First-principles data

Pt5Ni3 (Cmmm), spins ferromagnetic by DFT (PBEsol) => density of states within about 0.4 eV of the Fermi level 1.513 states/eV per atom, spin polarisation near the Fermi level -28.87 %, largest spin moment on one atom 0.645 μB
tetragonal Au₃Hf₂Rh (No. 99) by DFT-LDA => volume 16.9 Å³ per atom
monoclinic IrTi₄Zr (No. 12), +0.75% isotropic strain within the (001) plane by PBEsol+DMFT => largest lasting moment of a d shell in the paramagnet 0.197 μB, largest instantaneous moment of a d shell 1.663 μB, mass enhancement of the quasiparticles 1.185
monoclinic CdCu₂In₂Se₅ (No. 8), (001) in-plane biaxial strain of +1.6%, no out-of-plane cell relaxation by PBE0 => calculated band gap 1.17 eV
rhombohedral Al₂Ti₅V (No. 166) by r2SCAN meta-GGA => density of states within about 0.2 eV of the Fermi level 0.633 states/eV per atom, spin polarisation near the Fermi level -31.82 %, largest spin moment on one atom 2.100 μB
trigonal Ti₄W₅ (No. 164) by EAM (force field) => bulk modulus 222 GPa
rhombohedral BeCd₃S₂Se₂ (No. 160) by DFT (PBEsol) => volume 23.6 Å³ per atom
trigonal Cd₅STe₅Zn (No. 156) by r2SCANh => calculated smallest direct gap 1.264 eV
monoclinic ordered Zr₀.₃₇₅Hf₀.₆₂₅Si (No. 6) by WC => energy of formation -0.94 eV per atom
orthorhombic BaCr₂O₅ (No. 59), uniaxial [001] strain of +4.5% by r2SCAN meta-GGA => energy relative to the unstrained cell 3.796 meV/atom, uniaxial stress, positive in tension 2.015 GPa
rhombohedral HgPSb (No. 160) by vdW-DF-C09 => shear modulus (Hill average) 17.97 GPa, Young's modulus (Hill average) 48.00 GPa, elastic constant C11 80.88 GPa, elastic constant C12 46.79 GPa, elastic constant C13 32.42 GPa, elastic constant C33 62.45 GPa
WZ AlAs, uniaxial [0001] strain of -1% by DFT (PBEsol) (remark: without LO-TO splitting) => top optical phonon 361 cm⁻¹ [experiment: unstrained AlAs (zinc blende, F-43m): highest zone-centre phonon = 363 cm⁻¹ (Raman)]
Sc3TaSn2 (P-3m1) by DFT (PBEsol) => density of states within about 0.2 eV of the Fermi level 0.961 states/eV per atom, shear modulus (Hill average) 42.46 GPa, Young's modulus (Hill average) 111.2 GPa, elastic constant C11 163.5 GPa, elastic constant C12 85.08 GPa, elastic constant C13 57.85 GPa
tetragonal NiO (No. 87) by BLYP => volume 11.4 Å³ per atom [experiment: NiO (Fm-3m): volume = 9.12 Å³/atom (diffraction)]
tetragonal Fe₂InTi₂ (No. 127) by PET-OMat-S (machine-learned potential) => lowest optical phonon at the zone centre (negative if imaginary) 96.14 cm⁻¹
orthorhombic AgInPdPt (No. 47) by vdW-DF-cx (remark: doubtful: it includes the strain energy of another functional's geometry) => energy of formation -0.33 eV per atom